strontium niobium ruthenium silicide (SrNbRu2Si2) in P4mm, tetragonal by MACE-MPA-0 (machine-learned potential) => ΔHf -0.36 eV per atom
L21 Ni2CuSn by MS2 (remark: doubtful: it includes the strain energy of another functional's geometry) => ΔHf -0.17 eV per atom
intermetallic Fe4Co3Ni in P4/mmm, tetragonal, +1.12% shear strain between [100] and [001] by PET-OMat-S (machine-learned potential) => ΔE vs. the undeformed cell 0.493 meV/atom, shear component of the stress tensor 1.236 GPa
cadmium silver gallium oxide (Cd4AgGaO6) in P2/m, monoclinic by DFT (PBEsol) => ΔHf -1.03 eV per atom
intermetallic TiTa5Ru6 in P2/m, monoclinic by r2SCAN meta-GGA => volume 15.6 Å³/atom
intermetallic PtAgCuAl in Pmmm, orthorhombic, +2% biaxial strain in the (001) plane, other dimensions held by EAM (force field) (remark: doubtful: it relaxed to a cell whose proportions differ from the given one's by over 8%) => ΔE vs. the undeformed cell 9.604 meV/atom, avg. in-plane stress (+ = tension) 4.906 GPa
CuAlCr4S8 in F-43m by HSE06 hybrid DFT => maximum local spin moment 3.029 μB; vs measured: ordered moment = 2.2 μB (for Cr, 2 K, powder neutron diffraction)
RbCuTaN2 in P-4m2, on the lattice of RbCuVN2 by DFT (PBE) => D(E) averaged from about 0.2 eV below to about 0.2 eV above EF 0.512 states/eV per atom
Ti3AlC2 in P63/mmc by DFT (PBE) => ΔHf -0.82 eV per atom
GeSi2N4 in I-42d, tetragonal by PET-OMat-S (machine-learned potential) => ΔHf -0.73 eV per atom
tungsten rhenium oxide (W3ReO12) in Im-3m, cubic by r2SCAN meta-GGA (remark: doubtful: it includes the strain energy of another functional's geometry) => ΔHf -2.07 eV per atom
alpha-PbO2-type GeO2 in Pbcn by DFT (PBE) => ΔHf -1.58 eV per atom; vs measured: GeO2 (phase not stated): formation enthalpy = -128.1 kcal/mol (298 K, apparently amorphous form, combustion calorimetry)